DFT results

Task: estimate the DFT-r2SCAN result for MgNi4In in F-43m.
Answer: modulus of rigidity (G) 56.8 GPa, Young's modulus 151 GPa, Poisson's ratio (μ) 0.33, mass density 7.89 g/cm³, modulus of hydrostatic compression 149 GPa and universal elastic anisotropy index 0.02

Q: What does DFT-r2SCAN give for LaPdCu2Ga2 in Cmmm?
A: The elastic modulus c11 is 136 GPa, the elastic modulus c12 is 82.3 GPa, the elastic modulus c13 is 93.1 GPa, the elastic modulus c22 is 149 GPa, the elastic modulus c23 is 79.7 GPa and the elastic modulus c33 is 184 GPa.

Task: estimate the DFT-r2SCAN result for Pt5AgP2 in Immm.
Answer: minimum platinum–phosphorus bond distance d_min 2.24 Å and minimum platinum–silver bond distance d_min 2.96 Å

Task: estimate the r2SCAN+U result for Bi2V3(PO4)6 in P1.
Answer: occupation n_3p per P atom 1.0, occupied P 3p band centre relative to the VBM -6.33 eV, occupation n_2p per O atom 5.0 and occupied O 2p band centre relative to the VBM -4.14 eV

Task: estimate the DFT-r2SCAN result for InP3 in R-3m.
Answer: real permittivity ε′ at 633 nm 19 and imaginary dielectric function ε_2(633 nm) 18

Task: estimate the r2SCAN + spin-orbit coupling result for PbMgIn2Br6 in R3.
Answer: valence-band spin splitting 0.00 meV, SOC-induced conduction-band spin splitting 14 meV and k-linear conduction-band spin-splitting coefficient 0.16 eV Å

Task: estimate the DFT-r2SCAN result for Sc2InAl2 in Cmmm.
Answer: unscreened intraband plasma energy 3.72 eV, unscreened plasma energy (minimum over polarisation directions) 3.19 eV, energy of the lowest plasmon mode 14.08 eV, absorptance averaged over the solar spectrum in the opaque limit 46 %, visible light transmission (VLT) through a 10 nm film 23 % and hyperbolic bandwidth 0.00 eV

Task: estimate the r2SCAN+U result for SrV3O8 in C2/m.
Answer: magnetic moment per atom 0.08 μB per atom

Q: What does DFT-HSE06 give for ordered Rb1.5K0.5CdH4 in P-3m1?
A: The theoretical electronic band gap is 4.76 eV.

Task: estimate the DFT-r2SCAN result for Ti3NiZn2 in P4/mmm.
Answer: imaginary part of the interband dielectric function at 3 eV 15 and imaginary part of the interband dielectric function at 5 eV 7.5

Task: estimate the r2SCAN+U result for CoFeSbO6 in P-31c.
Answer: formation energy from the elements -1.35 eV per atom

Q: What does DFT-r2SCAN give for ScTi2PtN in I4/mcm?
A: The unsigned quadrupole coupling constant (QCC) of Ti is 33.8 MHz, the highest ν_NQR(Ti) is 6.59 MHz, the principal EFG component V_zz at the N site is 0.11 ×10²¹ V/m², the N-site field-gradient asymmetry parameter is 0.00, the unsigned quadrupole coupling constant (QCC) of N is 0.057 MHz and the highest ν_NQR(N) is 0.042 MHz.

Q: What does DFT-HSE06 give for Sr17Ge6N14 in P-1?
A: The theoretical direct gap E_g^dir is 0.57 eV and the theoretical energy gap including spin-orbit interaction is 0.56 eV.

Task: estimate the r2SCAN+U result for Cu4CoBr6F in Cm.
Answer: atomic volume 24.1 Å³ per atom

Q: What does r2SCAN+rVV10 shifted to the HSE06 gap give for Rb3Cd2Br3Cl4 in Immm?
A: The static refractive index n(0) is 1.75, the ε_∞ is 3.07, the refractive index at 589 nm is 1.79, the long-wavelength birefringence is 0.035, the optical birefringence at 589 nm is 0.043 and the Abbe number is 26.

Q: What does r2SCAN+rVV10 shifted to the HSE06 gap give for SrSnI4 in C2/m?
A: The static refractive index n(0) is 2.24, the ε_∞ is 5.01, the refractive index at 589 nm is 2.40, the long-wavelength birefringence is 0.063, the optical birefringence at 589 nm is 0.089 and the Abbe number is 9.7.

Task: estimate the r2SCAN+U result for SrCoO3 in Cmc21.
Answer: average QTAIM charge of Sr 1.64 e, average QTAIM charge of Co 1.75 e and average QTAIM charge of O -1.13 e

Q: What does DFT-r2SCAN give for Sc2Cu3 in Cmce?
A: The imaginary part of the interband dielectric function at 0.5 eV is 103, the imaginary part of the interband dielectric function at 0.75 eV is 65, the imaginary part of the interband dielectric function at 1 eV is 46, the imaginary part of the interband dielectric function at 1.25 eV is 30, the imaginary part of the interband dielectric function at 1.5 eV is 22 and the imaginary part of the interband dielectric function at 2 eV is 12.

Q: What does DFT-r2SCAN give for LuOsB4 in Pbam?
A: The unscreened intraband plasma energy is 3.05 eV, the unscreened plasma energy (minimum over polarisation directions) is 2.76 eV, the energy of the lowest plasmon mode is 22.48 eV, the absorptance averaged over the solar spectrum in the opaque limit is 55 %, the visible light transmission (VLT) through a 10 nm film is 34 % and the hyperbolic bandwidth is 0.00 eV.

Task: estimate the r2SCAN+rVV10 result for FrNaHgSe2 in Cmme.
Answer: electron DOS mass m_de 0.33 m₀, 300 K effective density of conduction-band states N_C 4.8e+18 cm^-3, energy difference between the first and second conduction bands 0.59 eV, hole eff. mass 1.7 m₀, valence band DOS mass 4.7 m₀ and effective density of states at the valence band edge at room temperature 2.6e+20 cm^-3

Q: What does r2SCAN+U shifted to the HSE06 gap give for Mg2CrWO6 in P21/c?
A: The refractive index along c* at a wavelength of 589 nm is 2.28, the refractive index along the a axis at 589 nm is 2.46 and the index of refraction for b-polarized light (589 nm) is 2.48.

Q: What does r2SCAN+rVV10 give for La12Co5Pt in C2/m?
A: The occupation n_5d per Pt atom is 8.8 and the centroid of the occupied Pt 5d PDOS (E_F = 0) is -4.04 eV.

Q: What does DFT-r2SCAN give for PdAu4Zn in C2/m?
A: The real permittivity ε′ at 633 nm is -11 and the imaginary dielectric function ε_2(633 nm) is 12.

Task: estimate the r2SCAN + spin-orbit coupling result for MnNi4Zn3 in R-3m.
Answer: MAE per unit volume -0.22 MJ/m³, magnetic anisotropy energy (MAE) -0.043 meV per magnetic atom and spin magnetisation 0.68 T

Task: estimate the r2SCAN+rVV10 result for C13H11Cl2N2Sb in P21/m.
Answer: avg. Bader vol. (N) 13.0 Å^3, avg. Bader vol. (H) 6.4 Å^3, avg. Bader vol. (C) 10.5 Å^3, avg. Bader vol. (Sb) 21.0 Å^3 and avg. Bader vol. (Cl) 33.4 Å^3

Task: estimate the DFT-r2SCAN result for SrCa3Rh8 in R3m.
Answer: atomic volume 17.9 Å³ per atom

Task: estimate the DFT-r2SCAN result for LaRh2SbAs in P4/nmm.
Answer: D(E_F) 0.52 per eV per atom

Task: estimate the DFT-r2SCAN result for SrPdAu in C2/m.
Answer: nearest-neighbour Pd–Pd distance 2.67 Å, minimum palladium–gold bond distance d_min 2.70 Å and minimum strontium–palladium bond distance d_min 3.20 Å

Task: estimate the r2SCAN+rVV10 result for Tl2Au2P2Se6 in C2/m.
Answer: atomic volume 26.0 Å³ per atom
In the lab, it shows a volume of 25.81 Å³/atom (175 K, diffraction).

Q: What does r2SCAN + spin-orbit coupling give for Na2CeCdSe4 in P2/m?
A: The band gap E_g including spin-orbit coupling (r2SCAN) is 0.65 eV.

Q: What does DFT-r2SCAN give for Sr2In in Pnma?
A: The unscreened intraband plasma energy is 1.57 eV, the unscreened plasma energy (minimum over polarisation directions) is 1.27 eV, the energy of the lowest plasmon mode is 9.60 eV, the −ε_1/ε_2 at 633 nm is 0.20, the absorptance averaged over the solar spectrum in the opaque limit is 47 % and the visible light transmission (VLT) through a 10 nm film is 35 %.

Q: What does r2SCAN+rVV10 give for RbPb2Br5 in I4/mcm?
A: The effective mass of holes in the a–b plane is 1.9 m₀ and the effective mass of holes in the c direction is 3.2 m₀.